Computed values

Crystal, Space group, Theory, Remark, Result, experimental value
Zr9Pt11, "I4/m, #87", r2SCAN, -, mean atomic volume 19 Å^3/atom, volume = 18.26 Å³/atom (diffraction)
CsTl2PaI8, "P2/m, #10", r2SCAN+rVV10, -, average Bader volume per Cs atom 42.3 Å3; average Bader volume per Tl atom 34.6 Å3; average Bader volume per Pa atom 20.9 Å3; average Bader volume per I atom 51.6 Å3, -
MgAu4Zn2Ga, "R-3m, #166", r2SCAN, -, mean atomic volume 16 Å^3/atom, -
RbSrDyCl6, "P-31c, #163", HSE06, 4f levels left out, calculated E_g^dir 6.97 eV, -
ordered Ba0.5Sr0.5CO3, "C2/c, #15", r2SCAN, -, DOS effective mass m_d* of the conduction band 1.7 m₀; effective conduction band density of states (300 K) 5.4e+19 cm^-3; energy separation between the two lowest conduction bands 0.29 eV; m_h 3.2 m₀; m_dh* 4.1 m₀; N_V (300 K) 2e+20 cm^-3, -
Ta2VTe2Se4, P3m1, r2SCAN+rVV10, -, net magnetic moment μ 0.3 Bohr magnetons per atom, -
Mg2Pd9Te, P4/mmm, r2SCAN, -, "real part of the relative permittivity at 633 nm -4.6; optical dielectric constant (imaginary part, 633 nm) 23", -
La2RhAu3Ge4, "P-4m2, #115", r2SCAN, -, bare Drude plasma energy 4.05 eV; minimum Drude plasma frequency over polarization directions 3.22 eV; lowest plasmon energy ħω_pl 13.16 eV; −ε_1/ε_2 at 633 nm 0.05; solar-weighted absorptance of an optically thick sample 42 %; daylight transmittance of a 10 nm film 27 %, -
K2NHS2O7, "P2_1/c, #14", r2SCAN, -, E_f -1.4 eV per atom, -
LaYAl, I4mm, r2SCAN, -, E_f -0.2 eV per atom, -
CoTi4Te8, "C2/m, #12", r2SCAN+rVV10, -, principal EFG component V_zz at the Co site 1.03 ×10²¹ V/m²; cobalt electric field gradient (EFG) asymmetry parameter 0.35; magnitude of C_Q(Co) 10.4 MHz; highest ν_NQR(Co) 2.21 MHz, -
InSb2S4I, "C2/m, #12", r2SCAN+rVV10, -, E_f -0.5 eV per atom, -
Ni7GeP2, "I4/mmm, #139", r2SCAN, -, nickel 3d density of states at the Fermi energy per eV per nickel atom 0.57; germanium 4s density of states at the Fermi energy per eV per germanium atom 0.049; germanium 4p density of states at the Fermi energy per eV per germanium atom 0.28; phosphorus 3p density of states at the Fermi energy per eV per phosphorus atom 0.33, -
K2AgCaCl5, "Cmc2_1, #36", r2SCAN+rVV10, -, K/G 2.55; longitudinal sound velocity 3.65 km s⁻¹; shear sound velocity 1.85 km s⁻¹; mean sound velocity v_m 2.08 km s⁻¹; θ_Debye 208 K; minimum phonon thermal conductivity 0.46 W/mK, -
C13H14N4OS, "P2_1, #4", r2SCAN+rVV10, -, average Bader volume per C atom 9.4 Å3; average Bader volume per H atom 6.2 Å3; average Bader volume per O atom 17.3 Å3; average Bader volume per N atom 13.2 Å3; average Bader volume per S atom 26.0 Å3, -
BiSc4Te2Se, "P2/m, #10", r2SCAN, -, density of states at the Fermi energy 0.57 per eV per atom, -